DFT results

[DFT-LDA] GeSiS2Se2 (P1), P1 order with 58% unlike pairs: energy relative to the C2 ordering with 67% unlike pairs = 0.621 meV/atom
[DFT (PBEsol)] Ni5Si3 (Cmmm, orthorhombic): average volume per atom = 11 Å³ per atom
[DFT (PBEsol)] Mg3Zn4S3Se4 (Imm2, orthorhombic), -1.5% isotropic strain within the (001) plane: lattice constant a = 3.927 Å, b-axis length = 3.927 Å, c = 40.32 Å, density = 3.986 g/cm³, average nearest-neighbor distance = 2.409 Å, shortest Mg nearest-neighbour distance = 2.436 Å
[rev-vdW-DF2] AlN (P63/mmc, hexagonal): electron effective mass m* = 0.30 mₑ
[MACE-MPA-0 (machine-learned potential)] Ni2SiO4 spinel, -2.4% isotropic strain within the (111) plane: E_strained − E_unstrained = 16.11 meV/atom, average of the two in-plane principal stresses (tension taken as positive) = -11.63 GPa
[EAM (force field)] FeCoPtNi (Pmmm, orthorhombic), -2% isotropic strain within the (001) plane: average volume per atom = 12 Å³ per atom
[DFT (PBE)] NiCu (Pm-3m, cubic), at 12 gigapascals: lattice constant a = 2.779 Å, density = 9.461 g/cm³, average nearest-neighbor distance = 2.406 Å, average distance from the Ni site to its 8 nearest neighbors = 2.406 Å
[r2SCAN meta-GGA] Mg4As2Se (P4/mmm, tetragonal): density of electronic states g(E) within roughly 0.2 eV on either side of the Fermi level = 0.391 states/eV per atom
[CHGNet 0.3.0 (machine-learned potential)] TaNb5N6 (P-62m, hexagonal), +1.6% isotropic strain within the (0001) plane: average volume per atom = 11 Å³ per atom
[DFT (PBE)] Lu3C2I (P-3m1): density = 9.585 g/cm³, average nearest-neighbor distance = 2.549 Å, lattice constant a = 3.644 Å, c = 10.18 Å, average Lu-site bond length (first coordination sphere) = 2.479 Å
[GFN1-xTB (tight binding)] alpha-Sn (Fd-3m) (remark: without LO-TO splitting): highest-frequency Γ mode without LO–TO splitting = 214 cm-1 [experiment: Sn (diamond cubic (alpha-Sn), Fd-3m): highest zone-centre phonon = 198 cm⁻¹ (film, 300 K, Raman spectroscopy)]
[PBE+D4] chalcopyrite AgAlSe2, -4.5% isotropic strain within the (100) plane (remark: without LO-TO splitting): highest-frequency Γ mode without LO–TO splitting = 377 cm-1
[HSE06 hybrid DFT] In2Al5Sb7 (I-4m2, tetragonal): calculated minimum direct band gap = 1.662 eV
[SCAN] NiPdSi (F-43m, cubic), fixed PtPdSi cell: net spin moment = 0.1 Bohr magnetons per atom
[DFT (PBE)] Cs2Pd2PtS4 (Fmmm, orthorhombic): electron effective mass m* = 1.39 mₑ
[r2SCAN meta-GGA] ordered SrHf0.5Zr0.5O3 (Pmm2, orthorhombic) (remark: doubtful): m_h* (harmonic average over directions) = 1.280 mₑ
[rev-vdW-DF2] WNbP2Br2 (P-6m2): average volume per atom = 19 Å³ per atom
[DFT (PBE)] ordered Ga0.6Al0.4Sb (R3m, rhombohedral) (remark: without LO-TO splitting): highest-frequency Γ mode without LO–TO splitting = 314 cm-1
[HSE03] Cs2PbO3 (Cmc21), +2% uniaxial strain along [001]: calculated minimum direct band gap = 2.459 eV
[MACE-MPA-0 (machine-learned potential)] NaFe2S4 (P2/m, monoclinic): formation energy = -0.5 eV atom⁻¹
[DFT (PBE)] Ta2CuAl (Pmmm) (remark: doubtful): average Fermi velocity = 3.763 10⁵ m/s
[r2SCAN+rVV10] Na9Pb4 (Cmcm, orthorhombic): formation energy = -0.2 eV atom⁻¹ [experiment: Na9Pb4 (P63/mmc): formation enthalpy = -272 kJ/mol (298 K)]
[GFN1-xTB (tight binding)] MoSSe (P-6m2, hexagonal), -1.6% uniaxial strain parallel to [1-100] (remark: doubtful: it relaxed to a cell whose proportions differ from the given one's by over 8%; without LO-TO splitting): highest-frequency Γ mode without LO–TO splitting = 394 cm-1 [experiment: MoSSe (Janus 2H-type monolayer, P3m1): highest zone-centre phonon = 441 cm⁻¹ (monolayer, 298 K, Raman)]
[r2SCAN meta-GGA] MoReS2Se2 (P-6m2, hexagonal), -0.8% isotropic strain within the (0001) plane: density of electronic states g(E) within roughly 0.2 eV on either side of the Fermi level = 0.341 states/eV per atom